{"compound": "BaCuFeO5Y", "space_group": "P4mm, #99", "method": "PBEsol+U", "remark": "without LO-TO splitting", "highest zone-center phonon [cm-1]": 631, "measured": "BaCuFeO5Y (alloy, P4/mmm): highest zone-centre phonon = 675 cm⁻¹ (300 K, Raman)"}
{"compound": "HoCuIn", "space_group": "P-62m", "method": "r2SCAN meta-GGA", "remark": "without LO-TO splitting", "highest zone-center phonon [cm-1]": 181}
{"compound": "CoCuF6Fe", "space_group": "P42nm, #102", "method": "r²SCAN+U", "remark": "without LO-TO splitting", "highest zone-center phonon [cm-1]": 503}
{"compound": "Ba2HfTiN4", "space_group": "P4mm", "method": "r2SCAN meta-GGA", "remark": "without LO-TO splitting", "highest zone-center phonon [cm-1]": 784}
{"compound": "Sr3Co2TaO9", "space_group": "C2", "method": "r²SCAN+U", "remark": "without LO-TO splitting", "highest zone-center phonon [cm-1]": 848}
{"compound": "MgIr2O6", "space_group": "P42/mnm", "method": "r2SCAN meta-GGA", "remark": "without LO-TO splitting", "highest zone-center phonon [cm-1]": 747}
{"compound": "Eu2Ga3Ir", "space_group": "P63/mmc, #194", "method": "r2SCAN meta-GGA", "remark": "without LO-TO splitting", "highest zone-center phonon [cm-1]": 217}
{"compound": "MnS6ScY2", "space_group": "P21/c, #14", "method": "r2SCAN meta-GGA", "remark": "without LO-TO splitting", "highest zone-center phonon [cm-1]": 343}
{"compound": "AlBaSe4Y", "space_group": "P21/m, #11", "method": "r²SCAN+rVV10", "remark": "has imaginary modes; without LO-TO splitting", "highest zone-center phonon [cm-1]": 411}
{"compound": "double half-Heusler InNi2SbTi2", "method": "r2SCAN meta-GGA", "remark": "without LO-TO splitting", "highest zone-center phonon [cm-1]": 270}
{"compound": "FeH6O12P3", "space_group": "R-3c, #167", "method": "r²SCAN+U", "remark": "has imaginary modes; without LO-TO splitting", "highest zone-center phonon [cm-1]": 3640}
{"compound": "V2P4S13", "space_group": "P-1", "method": "r²SCAN+rVV10", "remark": "without LO-TO splitting", "highest zone-center phonon [cm-1]": 647}
{"compound": "vaterite-type BO3Y", "space_group": "C2/c, #15", "method": "r2SCAN meta-GGA", "remark": "without LO-TO splitting", "highest zone-center phonon [cm-1]": 1204}
{"compound": "B3Be3F4LiO9Sr3", "space_group": "R3m, #160", "method": "r2SCAN meta-GGA", "remark": "without LO-TO splitting", "highest zone-center phonon [cm-1]": 1343}
{"compound": "Ba2SrGa2As4", "space_group": "C2/m", "method": "r²SCAN+rVV10", "remark": "without LO-TO splitting", "highest zone-center phonon [cm-1]": 248}
{"compound": "Cu2S3SeSiZn", "space_group": "Cm, #8", "method": "r2SCAN meta-GGA", "remark": "without LO-TO splitting", "highest zone-center phonon [cm-1]": 490}